Computed values

Formula	Space group	System	Method	Remark	V/N [A^3/atom]	lab value
magnesium indium selenide	#97	at a pressure of 4 GPa	TM	-	23.3	-
Pb3S2Te	#186	-	SevenNet-0 (machine-learned potential)	-	38.4	-
HfTiSe2Te2	#156	at a pressure of 1.5 GPa	rev-vdW-DF2	-	24.8	-
Pd-Sn compound Pd8Sn3	#12	uniaxial strain ∥ [100]: +4.5%	hybrid DFT (HSE06)	-	16.3	-
Hf-Ni-Ga compound Hf6NiGa2	#189	-	mBEEF	-	18.6	-
Zr3Ge2SiN8	#160	-	SevenNet-0 (machine-learned potential)	-	11.8	-
Lu2Co2O3Se2	#139	-	DFT-PBEsol	not the ground state	14.4	-
La-Cu-Bi compound La3Cu3Bi4	#220	uniaxial strain ∥ [110]: +1%	DFT-PBEsol	-	24.8	-
MgBi2O6 (magnesium bismuth oxide)	#162	-	MACE-MPA-0 (machine-learned potential)	-	13.6	-
In2ZnN (indium zinc nitride)	#63	uniaxial strain ∥ [100]: +1.5%	MACE-MPA-0 (machine-learned potential)	-	17.7	-
TaIr3Ga2	P4/mmm	at 5 GPa	optB88-vdW	-	14.6	-
In2BiSb (indium bismuth antimonide)	#11	biaxial ε∥ = +0.75%, (100) plane	DFT-PBEsol	-	28.4	-
Ta-W-Ir-Co compound TaWIr3Co3	#38	at a pressure of 20 GPa	DFT (r2SCAN)	-	12.6	-
C4H8N2OS	P21/c	-	HSE06+D3(BJ)	-	9.8	volume 10.29 Å³/atom (298 K, diffraction)
La3Au3Sb2AsH3	R3	-	DFT (r2SCAN)	-	20.3	-
Zn3BN3	#123	-	SevenNet-l3i5 (machine-learned potential)	-	10.7	-
Li2TeF6	#162	P-31m chemical order, 33% hetero-pairs	DFT-PBEsol	-	11.4	-
CaTiN2 (calcium titanium nitride)	#141	-	HSE12s	-	11.5	CaTiN2 (Pmmn): volume 13.41 Å³/atom (293 K, diffraction)
Cd2Zn2TeS3	#8	-	DFT-PBEsol	-	23.9	-
Pt6CuSb	P4/mmm	P4/mmm order with 67% unlike pairs	DFT (r2SCAN)	-	15.5	-
GaHfZr2N4	P2/m	-	DFT (r2SCAN)	-	11.4	-
TaTi5C4	P3m1	-	DFT-PBEsol	-	12.1	-
NaAg3HfTe4 (sodium silver hafnium telluride)	#215	uniaxial strain ∥ [001]: +2.4%	DFT-PBEsol	-	31.3	-
B2Br3I3	#6	at a pressure of 8 GPa	MACE-MPA-0+D3(BJ) (machine-learned potential)	-	25.4	-
Al-Ga compound AlGa2	#139	-	hybrid DFT (HSE06)	-	17.6	-
Rb3CoH6 (rubidium cobalt hydride)	#225	biaxial ε∥ = +1.2%, (111) plane	hybrid DFT (HSE06)	-	15.8	-
Cd7Se5Te2	#160	-	PET-OMAD-S (machine-learned potential)	-	29.8	-
La2Y3ScO9 (lanthanum yttrium scandium oxide)	#156	-	hybrid DFT (HSE06)	-	14.0	-
Al2Si2S5O	Cm	-	r2SCAN+D3(BJ)-ATM	-	17.4	-
Zr2Ru3PtSi2Ge	Amm2	-	DFT (r2SCAN)	-	15.4	-
Ta2W3Mo2	R-3m	-	SCAN+rVV10	-	16.0	-
CdMg3S4 (cadmium magnesium sulfide)	#121	-	SOGGA	-	22.9	-